MgLu$_{2}$GeO$_{6}$ (space group R3), biaxially strained by -1.2% in the (0001) plane; GGA-PBEsol; V/N 11.0 Å³/atom
WGaAl2 (space group I4/mmm); MACE-MPA-0 (machine-learned potential); V/N 14.3 Å³/atom
Ca$_{2}$Os$_{2}$Si$_{2}$C (space group C2/m); SCAN+rVV10; V/N 17.1 Å³/atom
Mn$_{3}$Ni (space group Pm-3m); r2SCAN+rVV10 (remark: doubtful); V/N 10.3 Å³/atom
Mn$_{2}$Ge$_{3}$S$_{2}$Se$_{3}$ (space group R3m), pressure: 0.5 GPa; HSE06 hybrid DFT; V/N 20.4 Å³/atom
Y2Ag2Se3S (space group Cm), at 6 GPa; optB88-vdW; V/N 22.7 Å³/atom
BNbO$_{4}$ (space group F-43m), biaxially strained by +1% in the (001) plane; SevenNet-0 (machine-learned potential); V/N 18.8 Å³/atom [measured: unstrained BNbO4 (I41/amd): volume 8.81 Å³/atom (diffraction)]
HfPtPd2 (space group P4/mmm); r2SCAN meta-GGA; V/N 15.9 Å³/atom
AlSiS$_{3}$ (space group P-31m); vdW-DF3-opt1; V/N 19.2 Å³/atom
K2NaH2F (space group Cm), +2.4% biaxial strain in the (001) plane; GGA-PBEsol; V/N 18.9 Å³/atom
BaVN2 (space group P4/nmm); MS1; V/N 15.3 Å³/atom
Rb$_{2}$BaThSe$_{4}$ (space group P2/m); GGA-PBEsol; V/N 34.5 Å³/atom